DFT results

Calculations on SrCaF4 [I41/amd] with DFT-PBEsol yield a lowest zone-center optical phonon frequency (negative if imaginary) of 107.6 cm-1.
Calculations on tetragonal YZnSbO [P4/nmm, #129] with DFT-PBEsol yield a ΔEf of -1.7 eV per atom.
Calculations on tetragonal MgScNO [P4/mmm, #123] (at 6 GPa) with PBEsol on HSE06 bands with spin–orbit coupling (remark: doubtful: the result may have an error that comes from the set-up or the analysis) yield a directionally averaged electron mobility at 300 K of 669.3 cm²/Vs, a basal-plane component of the electron mobility tensor at 300 K of 973.7 cm²/Vs and a μe along c at 300 K of 60.48 cm²/Vs.
Calculations on rhombohedral CoAu3 [R-3m, #166] with OFR2 yield a density of states within about 0.2 eV of the Fermi energy of 0.578 states/eV per atom, a Fermi-surface average of vF of 5.252 10⁵ m/s, a spin polarisation in the vicinity of the Fermi level of -51.22 % and a maximum atom-resolved spin moment of 1.979 μB.
Calculations on CaTi2O5 [C2] with DFT-HSE06 yield a calculated lowest direct bandgap of 4.430 eV.
Calculations on hexagonal Zr4GaC2S [P-6m2, #187] with DFT-PBEsol yield a lowest zone-center optical phonon frequency (negative if imaginary) of 89.78 cm-1, a c-axis electron-phonon resistivity at 300 K of 41.17 μΩ cm, an electron-phonon mass enhancement parameter λ of 0.256 and a conduction-electron mean free path at 300 K of 9.961 nm.
With r2SCAN-L, we obtain for tetragonal Hf2ZrAg [P4/mmm, #123] a density of states within about 0.2 eV of the Fermi energy of 0.805 states/eV per atom and a Fermi-surface average of vF of 2.861 10⁵ m/s.
With DFT-r2SCAN, we obtain for Si [Ia-3] (at 4 GPa) an a of 6.557 Å, a density of 2.647 g/cm³, an average nearest-neighbour interatomic distance of 2.305 Å, a distance from silicon to the closest atom in its first coordination shell of 2.305 Å, a longest Si–neighbour distance in the first coordination sphere of 2.359 Å and a change in cell volume of -3.874 %. Experimentally, Si (Ia-3) at ambient pressure has a = 6.628 Å (polycrystal, X-ray diffraction). Experimentally, Si (Si-III (gamma), cubic, Ia-3) has a density of 2.559 g/cm³ (metastable, after pressure release).
With DFT-HSE06, we obtain for trigonal Cs4Sn3PbSb4 [P3m1, #156] (-0.8% biaxial strain in the (10-10) plane) a calculated E_gap of 0.5 eV.
With WC, we obtain for trigonal TaMoInC [P-3m1, #164] a calculated E_gap of 0.0 eV.
Calculations on monoclinic RbCu2AgTeSe [Cm, #8] with DFT-PBEsol yield a ΔEf of -0.3 eV per atom.
Calculations on trigonal NiGa2O4 [P-3m1, #164] with DFT (LDA) yield a total magnetic moment per atom of 0.3 Bohr magnetons per atom.
Calculations on tetragonal KCdI2Br [P4/mmm, #123] with DFT (LDA) yield a V/N of 37 Å³/atom.
With DFT-r2SCAN, we obtain for monoclinic BaSrZnTeO6 [Cm, #8] (remark: without LO-TO splitting) a highest-frequency Γ mode without LO–TO splitting of 724 cm-1.
With MACE-MPA-0 (machine-learned potential), we obtain for trigonal Hf3C2N [P-3m1, #164] (remark: without LO-TO splitting) a highest-frequency Γ mode without LO–TO splitting of 576 cm-1.
Calculations on orthorhombic Ag2HgGeSe2Te2 [Fmm2, #42] with DFT-PBEsol yield a V/N of 29 Å³/atom.
With DFT-r2SCAN, we obtain for MoNi3 [Pmmm] a V/N of 12 Å³/atom. In the lab, MoNi3 (Pmmn) shows a volume of 11.90 Å³/atom (diffraction).
With HISS+SOC, we obtain for orthorhombic Hf2ZrGa3Al6 [Fmmm, #69] a calculated E_gap of 0.0 eV.
Calculations on Ba4CuPdO6 [C2/m] with DFT-PBEsol (remark: without LO-TO splitting) yield a highest-frequency Γ mode without LO–TO splitting of 484 cm-1.
Calculations on rhombohedral ordered Mg0.5Cd0.5S [R3m, #160] (+1.5% biaxial strain in the (0001) plane) with PBEsol+D3(BJ) yield a ΔE vs. the undeformed cell of 3.117 meV/atom and a mean biaxial stress (tension positive) of 1.445 GPa.
Calculations on tetragonal MgCoO2 [P4/mmm, #123] with DFT-PBEsol (remark: not the ground state) yield a total magnetic moment per atom of 0.6 Bohr magnetons per atom.
Calculations on trigonal HfSnSe2Te2 [P-3m1, #164] with rVV10 (remark: without LO-TO splitting) yield a highest-frequency Γ mode without LO–TO splitting of 223 cm-1.
Calculations on hexagonal Ta2Mo3C2N3 [P-6m2, #187] with MACE-MPA-0 (machine-learned potential) yield a V/N of 11 Å³/atom.
Calculations on tetragonal Ti4NbCo [P4/mmm, #123] with DFT-HSE06 (remark: doubtful) yield a V/N of 16 Å³/atom.
With HISS, we obtain for Ra2SrCaBr8 [C2/m] (+3% uniaxial strain along [010]) a calculated E_gap of 5.6 eV.
With DFT-r2SCAN, we obtain for Ca2GeO4 [Pbam] a lowest zone-center optical phonon frequency (negative if imaginary) of 59.09 cm-1, an average high-frequency dielectric constant of 3.698 and a n_avg (long-wavelength limit, mean over directions) of 1.923.
Calculations on NaBeAs [P-6m2] with M06-2X yield a calculated lowest direct bandgap of 4.022 eV.
Calculations on monoclinic LaYMo2N6 [Pm, #6] (+2.4% uniaxial strain along [001], other dimensions held) with DFT-HSE06 yield a calculated lowest direct bandgap of 2.171 eV.
With DFT-r2SCAN, we obtain for Hf2RhAu3 [P4mm] (+1% uniaxial strain along [110]) a density of states within about 0.2 eV of the Fermi energy of 0.408 states/eV per atom, a ΔE vs. the undeformed cell of 1.342 meV/atom and a uniaxial stress (tension positive) of 2.480 GPa.
With DFT-r2SCAN, we obtain for monoclinic KHClI [Pm, #6] a V/N of 37 Å³/atom.
With DFT-r2SCAN, we obtain for rhombohedral ordered Hg0.8Mg0.2S [R-3m, #166] a lowest zone-center optical phonon frequency (negative if imaginary) of -160.8 cm-1.
Calculations on rhombohedral Ge2BiSbSe5 [R3m, #160] with DFT-HSE06 yield a calculated lowest direct bandgap of 0.364 eV.